First-principles data

rMS-RPBEl predicts that the InSnSb (11$\bar{2}$0) surface (P3m1) (4.3 Å film) has a density of electronic states g(E) within roughly 0.2 eV on either side of the Fermi level of 0.305 states/eV per atom. PBEsol predicts that a thin (110)-oriented layer of ErZn (about 7 Å thick, with La for the outermost Er) has a density of electronic states g(E) within roughly 0.2 eV on either side of the Fermi level of 1.598 states/eV per atom, a DOS spin polarization near E$_F$ of -52.79 % and a largest atomic spin magnetic moment of 2.492 μB. HSE06 gives In4Bi (C2/m) a density of electronic states g(E) within roughly 0.2 eV on either side of the Fermi level of 0.409 states/eV per atom. HSEsol gives the CaCu$_2$Zn$_2$ (100) surface (I4/mmm) (6.2 Å film) a density of electronic states g(E) within roughly 0.2 eV on either side of the Fermi level of 0.288 states/eV per atom. HSE06 gives a thin (101)-oriented layer of TiAg (about 14 Å thick) a density of electronic states g(E) within roughly 0.2 eV on either side of the Fermi level of 0.421 states/eV per atom. r2SCAN gives the Nb$_4$Rh (0001) surface (R$\bar{3}$m) (13.8 Å film) a density of electronic states g(E) within roughly 0.2 eV on either side of the Fermi level of 0.929 states/eV per atom. MGGAC gives a (100) film of HfWO4 (about 10 Å thick ({110} on the underlying tetragonal axes)) a density of electronic states g(E) within roughly 0.2 eV on either side of the Fermi level of 0.448 states/eV per atom. PBEsol predicts that the CeCuOS (100) surface (P4/nmm) (7.7 Å film) has a density of electronic states g(E) within roughly 0.2 eV on either side of the Fermi level of 1.651 states/eV per atom, a DOS spin polarization near E$_F$ of 96.48 % and a largest atomic spin magnetic moment of 0.775 μB. r2SCAN gives a thin (100)-oriented layer of Nb$_3$W$_4$Mo$_4$ (about 14 Å thick (on the ordered crystal's own axes)) a density of electronic states g(E) within roughly 0.2 eV on either side of the Fermi level of 0.544 states/eV per atom. LDA predicts that the Au$_3$InAl (010) surface (P2$_1$/m) (4.3 Å film) has a density of electronic states g(E) within roughly 0.2 eV on either side of the Fermi level of 0.466 states/eV per atom. HSE06 gives a thin (110)-oriented layer of ZrTaRu (about 11 Å thick, with Co for the outermost Ru) a density of electronic states g(E) within roughly 0.2 eV on either side of the Fermi level of 0.360 states/eV per atom, a DOS spin polarization near E$_F$ of 17.00 % and a largest atomic spin magnetic moment of 1.685 μB. r2SCAN predicts that the FeIr$_2$ (100) surface (C2/m) (4.7 Å film) (remark: not the ground state) has a density of electronic states g(E) within roughly 0.2 eV on either side of the Fermi level of 0.865 states/eV per atom, a DOS spin polarization near E$_F$ of 13.00 % and a largest atomic spin magnetic moment of 3.197 μB. PBEsol gives the RhPd$_5$ (101) surface (P4/mmm) (8.0 Å film) a density of electronic states g(E) within roughly 0.2 eV on either side of the Fermi level of 2.184 states/eV per atom. r2SCAN+rVV10 predicts that the Zr$_5$In$_3$ (110) surface (Fmmm) (5.1 Å film) has a density of electronic states g(E) within roughly 0.2 eV on either side of the Fermi level of 1.061 states/eV per atom. MS-PBEl gives the Ir$_2$PdSn$_4$ (10$\bar{1}$1) surface (R$\bar{3}$m) (10.8 Å film) a density of electronic states g(E) within roughly 0.2 eV on either side of the Fermi level of 0.557 states/eV per atom. HSEsol predicts that Pd$_2$CuSn$_4$ (R$\bar{3}$m) has a density of electronic states g(E) within roughly 0.2 eV on either side of the Fermi level of 0.309 states/eV per atom. PBEsol gives cobalt metal (Fm$\bar{3}$m) a density of electronic states g(E) within roughly 0.2 eV on either side of the Fermi level of 1.144 states/eV per atom, an avg. Fermi velocity v$_F$ of 3.738 10⁵ m/s, a DOS spin polarization near E$_F$ of -74.06 %, a largest atomic spin magnetic moment of 1.618 μB, a magneto-crystalline anisotropy energy per atom (positive values indicate an easy axis) of 0.000 meV/atom and a magnetocrystalline anisotropy constant K (K > 0 for an easy axis) of 0.000 MJ/m³. Experiment gives it a magnetic anisotropy constant of -0.12 MJ/m³ (fcc). Experiment gives Co (cubic close-packed (fcc), nanocrystalline, Fm-3m) an ordered moment of 1.8 μB (film, 21.6 nm, for Co, 300 K, SQUID magnetometry). optB88-vdW gives the SrIr$_4$In$_6$ (001) surface (I$\bar{4}$2m) (15.0 Å film) a density of electronic states g(E) within roughly 0.2 eV on either side of the Fermi level of 0.672 states/eV per atom. LDA predicts that B11 TiAu has a density of electronic states g(E) within roughly 0.2 eV on either side of the Fermi level of 0.543 states/eV per atom and an avg. Fermi velocity v$_F$ of 4.157 10⁵ m/s. HSE06 gives the (0001) surface of Ag8Cu (R-3) (13.8 Å film) a density of electronic states g(E) within roughly 0.2 eV on either side of the Fermi level of 0.279 states/eV per atom. rMS-RPBEl gives the Mg$_2$Rh$_2$Al (100) surface (P4/mbm) (6.3 Å film) a density of electronic states g(E) within roughly 0.2 eV on either side of the Fermi level of 0.449 states/eV per atom. LDA predicts that the fluorite-type PtSn$_2$ (110) surface (Fm$\bar{3}$m) (9.1 Å film) has a density of electronic states g(E) within roughly 0.2 eV on either side of the Fermi level of 0.321 states/eV per atom. HSE06 gives the Zn$_6$InGa$_8$ (0001) surface (R$\bar{3}$) (9.4 Å film) a density of electronic states g(E) within roughly 0.2 eV on either side of the Fermi level of 0.334 states/eV per atom. HSE06 gives a thin (001)-oriented layer of LaPd$_4$Sn$_6$ (about 10 Å thick (on the ordered crystal's own axes), with In for the outermost Sn) a density of electronic states g(E) within roughly 0.2 eV on either side of the Fermi level of 0.441 states/eV per atom.